First-principles data

NbWSe4 (space group P-6m2), neutral Nb-on-W antisite, 24-atom cell / GFN1-xTB (tight binding) / density of states within about 0.4 eV of the Fermi level 0.831 states/eV per atom
SbAs4 (space group C2/m, No. 12), point defect As_i^{×}, 30-atom cell / GGA-PBEsol / density of states within about 0.4 eV of the Fermi level 0.247 states/eV per atom
γ-TaNO(001) surface, 19.2 Å film / PBE0@PBE / calculated smallest direct gap 3.758 eV; vs observed: bulk TaNO (C2/m): smallest direct gap 2.59 eV (powder, optical)
tungsten carbide W6C5 (space group C2/m, No. 12), (110) facet, 8.7 Å film / GGA-PBE (remark: doubtful: it includes the strain energy of another functional's geometry) / surface energy 2.20 J/m2
MnV (space group Pm-3m), (110) surface, 6.0 Å film / GGA-PBEsol (remark: doubtful) / density of states within about 0.2 eV of the Fermi level 1.193 states/eV per atom
1T-NbSe2, atomically thin sheet, 1 layer / LDA / calculated band gap 0.00 eV; vs observed: bulk NbSe2 (2H, P63/mmc): band gap 0 eV (a metal, no gap)
Hf3CN2 (space group C2/m), neutral C vacancy, 30-atom cell / GGA-PBEsol / density of states within about 0.4 eV of the Fermi level 0.268 states/eV per atom
BaAu5 intermetallic (space group P6/mmm, No. 191), point defect La_Ba, 1 in 6 / r²SCAN / substitution energy 0.08 eV
2H-WSSe (space group P63mc), sheet, 3 layers / r2SCAN+D3(BJ) / cleavage energy 0.54 J/m2
AgCu2Sn intermetallic (space group P21/m, No. 11), (010) facet, 4.5 Å film / revPBE / surface energy 0.81 J/m2
MgCu2 (space group Fd-3m), Zn substituting for Cu, 1 in 16 / GGA-PBE / density of states within about 0.4 eV of the Fermi level 0.382 states/eV per atom
cobalt nickel silicide CoNiSi4 (space group C2/m, No. 12) / GGA-PBE / density of states within about 0.4 eV of the Fermi level 0.185 states/eV per atom